DFT results

| compound | space group | system | lab value | functional | remark | result |
|---|---|---|---|---|---|---|
| LuGaO3 | R3c | - | - | PBEsol | doubtful | harmonic average of the effective mass of holes over crystal directions 4.707 m₀ |
| Ga3NaK | I4/mmm, no. 139 | - | - | PBE | doubtful: it includes the strain energy of another functional's geometry | alloy formation enthalpy from the I4/mmm parent compounds K2Ga3 and Na2Ga3 9.392 meV atom⁻¹ |
| rocksalt hafnium(III) nitride(001) surface | - | 11.2 Å film | - | PBEsol | - | mean distance to the closest neighbouring atom 2.206 Å; film thickness (nucleus to nucleus) 9.148 Å; shortest interatomic distance 2.147 Å |
| zincblende gallium monoarsenide | F-43m, no. 216 | neutral Ga on the As site (Ga_As), 54-atom cell, As-rich | - | PBE | - | energy of formation 2.56 eV |
| InAl4P3As2 | Imm2 | - | - | LDA | doubtful | CBM effective mass 0.37 m₀ |
| InGaP2 | P3m1 | (11-20) surface, 4.0 Å film | - | HSE06@PBE | - | ionization potential (IP) 6.14 eV |
| TiS2 | I-42d | (110) surface, 5.7 Å film | - | PBEsol | - | ionization potential (IP) 6.43 eV |
| VTiO3 | R-3, no. 148 | neutral vanadium self-interstitial, 40-atom cell, from the pure elements | - | PBE | not the ground state | energy of formation 1.75 eV |
| InBP2(11-20) surface | R3m, no. 160 | 7.3 Å film | - | PBEsol | - | mean distance to the closest neighbouring atom 2.082 Å; film thickness (nucleus to nucleus) 6.532 Å; shortest interatomic distance 1.916 Å |
| Pb2SeTe(11-20) surface | R-3m, no. 166 | 6.8 Å film | - | PBE | - | E_vac − E_F 4.44 eV |
| Sn2GeSiO8 | C2/m, no. 12 | neutral vacancy on the O sublattice (V_O) (next to 1 Ge and 2 Sn), 36-atom cell, from the pure elements | - | PBEsol | doubtful: it includes the strain energy of another functional's geometry | energy of formation 3.10 eV |
| InAlS3 | R3c | - | - | PBEsol | - | mass density 4.106 g cm⁻³; mean distance to the closest neighbouring atom 2.420 Å; a-axis length 6.297 Å; length of lattice vector c 16.81 Å; Al–neighbour distance averaged over the 6 closest atoms 2.436 Å |
| CdPbTe2 | R-3m, no. 166 | neutral vacancy on the Cd sublattice (V_Cd), 28-atom cell | - | PBEsol | - | mean outward NN displacement Δr around the defect 0.044 Å; greatest distance moved by any host atom 0.077 Å |
| PtAs2 (platinum diarsenide) | - | (001) slab, about 11 Å thick, with P for the outermost As | - | LDA | - | DOS near E_F (about ±0.2 eV) 0.424 states/eV per atom |
| MnP (manganese monophosphide) | Pnma, no. 62 | - | a = 5.916 Å (orthorhombic, distorted NiAs type (Pbnm setting), single crystal, Pbnm setting, on the paper's own axes), density 5.776 g/cm³ (X-ray) | LDA | - | a-axis length 5.221 Å; lattice parameter b 2.888 Å; length of lattice vector c 5.786 Å; mass density 6.541 g cm⁻³; mean distance to the closest neighbouring atom 2.225 Å; shortest interatomic distance 2.225 Å |
| BeZnS2 | R3m | (11-20) surface, 9.0 Å film | - | PBEsol | - | ionization potential (IP) 6.19 eV |
| zinc-blende AlAs | F-43m | (110) surface, 6.1 Å film | - | PBE | - | surface energy per unit area 0.76 J/m² |
| Mg2ClBr3 | P2/m, no. 10 | ultrathin sheet, 1 layer | - | SevenNet-0+D3(BJ) (machine-learned potential) | - | formation enthalpy -1.78 eV atom⁻¹ |
| LiAuF6 (lithium hexafluoroaurate) | R-3, no. 148 | (10-10) face, 4.3 Å film | - | PBE | doubtful: it includes the strain energy of another functional's geometry | surface energy per unit area 0.46 J/m² |
| PdBeF6 | R-3, no. 148 | Pt substituting for Pd (Pt_Pd), 1 in 4 | - | PBE0 | - | calculated max. energy gap near E_F 3.673 eV; calculated electronic gap between occupied and empty levels 3.673 eV |
| In3PAsSb(010) surface | Imm2, no. 44 | 4.4 Å film | - | TPSS | - | conduction band minimum below the vacuum level 3.66 eV |
| Al3PAs2 | P3m1, no. 156 | neutral vacancy on the P sublattice (V_P), under +1.2% of biaxial strain in the (0001) plane ({111} on the underlying cubic axes), 24-atom cell, from the pure elements | - | PBEsol | - | energy of formation 3.84 eV |
| B1 gadolinium(III) nitride(001) surface | - | 5.0 Å film | - | PBE | - | net magnetization 3.50 μB per atom |
| FeB-type lanthanum monosilicide(010) surface | - | 6.0 Å film | - | WC | doubtful: it includes the strain energy of another functional's geometry | surface energy per unit area 1.15 J/m² |
| rutile titanium(IV) oxide(100) surface | P42/mnm, no. 136 | 9.2 Å film | TiO2 (rutile, P42/mnm): mean surface energy 2.2 J/m² (calorimetry) | SevenNet-l3i5 (machine-learned potential) | - | surface energy per unit area 0.62 J/m² |
| Cu4SrAs2 | R-3m, no. 166 | Si substituting for As (Si_As), 12.5% Si | - | PBEsol | - | DOS near E_F (about ±0.4 eV) 0.271 states/eV per atom |
| zincblende gallium(III) antimonide(110) surface | - | 6.6 Å film | electron affinity 4.06 eV (single crystal, (110) face, photoelectric threshold minus gap) | r2SCAN | - | conduction band minimum below the vacuum level 4.55 eV |
| rock-salt ZrN | Fm-3m | (110) surface, 14.5 Å film | - | PBEsol | - | DOS near E_F (about ±0.2 eV) 0.352 states/eV per atom |
| SnPbSe2 | R-3m, no. 166 | Bi substituting for Pb (Bi_Pb), 1 in 7 | - | r2SCAN | doubtful: it includes the strain energy of another functional's geometry | substitution energy E_sub 1.27 eV |
| FeMn3Te4(10-10) surface | P-3m1, no. 164 | 7.1 Å film | - | PBEsol | - | calculated band gap 0.00 eV |
| Mo3WSe2Te6 | Imm2, no. 44 | As substituting for Se (As_Se), 1 in 4 | - | PET-OMat-S (machine-learned potential) | doubtful: it includes the strain energy of another functional's geometry | substitution energy E_sub 1.12 eV |
| Ni2Rh2PtRu | C2/m, no. 12 | - | - | SevenNet-0 (machine-learned potential) | - | transverse sound velocity v_t of the polycrystalline aggregate 2.233 km/s; θ_D from the mean sound velocity 316.8 K |